hexagonal TiCo6Si4 [#187]
functional: r2SCAN
cell volume per atom: 11.4 A^3/atom

tetragonal SnNi4Y2Ge3 [#115], Ge_Ni^{0} (site 2 of 3), 30-atom supercell, referenced to the pure elements
functional: r²SCAN+rVV10
remark: doubtful
formation energy: 0.94 eV

tetragonal PtCoMo6 [#123], V_Mo^{0} (next to 8 Mo and 4 Pt), 32-atom supercell, referenced to the pure elements
functional: HSE06
remark: doubtful: it includes the strain energy of another functional's geometry
formation energy: 2.37 eV

monoclinic Ga2In3N5 [#8], V_In^{0} (site 1 of 3), 30-atom supercell, referenced to the pure elements
functional: PBEsol
formation energy: 6.48 eV

rhombohedral Mo2W2Ta(0001) surface [#166], 4.6 Å thin film
functional: r2SCAN
surface energy γ: 3.12 J m-2

orthorhombic W6Ta5Hf(0 0 1) surface [#71], 20.5 Å thin film
functional: GAM
density of states N(E) averaged over approximately EF ± 0.2 eV: 0.994 states/eV per atom

InVO4 [Cmcm], Ir substituting for In, 1 in 6
functional: rev-vdW-DF2
remark: doubtful: it includes the strain energy of another functional's geometry
substitutional energy: 2.63 eV

tetragonal PbAgSeF [#129], Ag_i^{0}, 32-atom supercell, referenced to the pure elements
functional: vdW-DF-cx
remark: doubtful: it includes the strain energy of another functional's geometry
formation energy: 2.17 eV

CaGa2Sn [Pnma], (001) surface, 11.3 Å film
functional: PBEsol
surface energy γ: 0.58 J m-2

Hf4Zr2C5 [R-3m], Nb substituting for Hf (site 1 of 2), 1 in 12
functional: r²SCAN+SOC
remark: doubtful: it includes the strain energy of another functional's geometry
substitutional energy: 0.29 eV

hexagonal Zn2Cu3Mg(10-10) surface [#194], 7.2 Å thin film
functional: optPBE-vdW
density of states N(E) averaged over approximately EF ± 0.2 eV: 0.307 states/eV per atom

Mg2La2BiSbO [Cmcm]
functional: TM
density of states N(E) averaged over approximately EF ± 0.4 eV: 0.455 states/eV per atom

monoclinic PoHgSe2 [#12], sheet, 1L
functional: LDA
theoretical minimum direct band gap: 1.438 eV

Ti6CuGa2 [P-62m], neutral Ga vacancy, 27-atom cell
functional: r2SCAN
mean radial shift ⟨Δr⟩ of the defect's first neighbours (negative if inward): -0.022 Å
maximum host-atom displacement Δr_max: 0.765 Å

VZnGa2 [I-4m2], (100) surface, 5.4 Å film
functional: HSE06
theoretical band gap: 0.00 eV

hexagonal BiCa(10-10) surface [#194], 16.8 Å thin film
functional: SG4
remark: doubtful
density of states N(E) averaged over approximately EF ± 0.2 eV: 0.361 states/eV per atom

HfB2, (10-11) film, with a thickness of about 15 Å
functional: HSE12s
work function φ: 4.31 eV

tetragonal IrRu2Hf3(1 0 1) surface [#123], 9.2 Å thin film
functional: rev-vdW-DF2
density of states N(E) averaged over approximately EF ± 0.2 eV: 0.635 states/eV per atom

cubic PtMn3 [#221]
functional: optB88-vdW
density of states N(E) averaged over approximately EF ± 0.4 eV: 1.353 states/eV per atom
spin polarization ratio near the Fermi energy: 9.19 %
highest spin moment of any atom: 0.520 Bohr magnetons
experiment: ordered moment 3 μB (for Mn, give or take 0.3, at 77 K, by neutron diffraction, on a powder)

tetragonal Ag4CoSc5 [#123]
functional: HSE06
total magnetic moment per atom: 0.06 μ_B/atom

orthorhombic Si13C [#44], Si_i^{0}, 28-atom simulation cell
functional: HSE06
theoretical occupied-unoccupied gap: 0.000 eV

Sr2ZnIn2 [C2/m], neutral In vacancy (next to 2 Zn), 30-atom cell, from the pure elements
functional: MACE-MPA-0 (machine-learned potential)
formation energy: 1.24 eV

pašavaite (Pb2Pd3Te2), B_i^{0}, 28-atom simulation cell
functional: r²SCAN+rVV10
density of states N(E) averaged over approximately EF ± 0.4 eV: 0.321 states/eV per atom

cubic CoFeMnV(1 1 0) surface [#216], 4.0 Å thin film
functional: AM05
remark: doubtful
work function φ: 4.14 eV

monoclinic Hf4S(0 0 1) surface [#13], 5.7 Å thin film
functional: LDA
density of states N(E) averaged over approximately EF ± 0.2 eV: 1.242 states/eV per atom

tetragonal In6Rh4La(1 0 0) surface [#121], 10.3 Å thin film
functional: PBEsol
surface energy γ: 1.48 J m-2

orthorhombic Cr3CN(1 1 0) surface [#63], 7.9 Å thin film
functional: HSE06
remark: doubtful: it includes the strain energy of another functional's geometry
surface energy γ: 2.64 J m-2

trigonal MoTi2C2Si [#156], Mo_Ti^{0} (site 3 of 4), 48-atom simulation cell
functional: r2SCAN
density of states N(E) averaged over approximately EF ± 0.4 eV: 0.401 states/eV per atom

cubic Cd3Zr [#221], C_i^{0}, supercell size: 32 atoms, chemical potential limit: Cd-rich
functional: r2SCAN
formation energy: 0.22 eV

CaCuAs [P31m], neutral Cu-on-As antisite (next to 3 Ca and 6 Cu), 27-atom cell, from the pure elements
functional: OFR2
remark: doubtful: it includes the strain energy of another functional's geometry
formation energy: 2.10 eV

rhombohedral Sn2SrBaF12 [#166]
functional: r2SCAN
50th-percentile optical transition energy: 14.14 eV

cubic Pd7Mn [#225], Cu_Pd (next to 12 Pd), 1-in-28 replacement
functional: r2SCAN
remark: not the ground state
density of states N(E) averaged over approximately EF ± 0.4 eV: 0.902 states/eV per atom
spin polarization ratio near the Fermi energy: -25.49 %
highest spin moment of any atom: 4.221 Bohr magnetons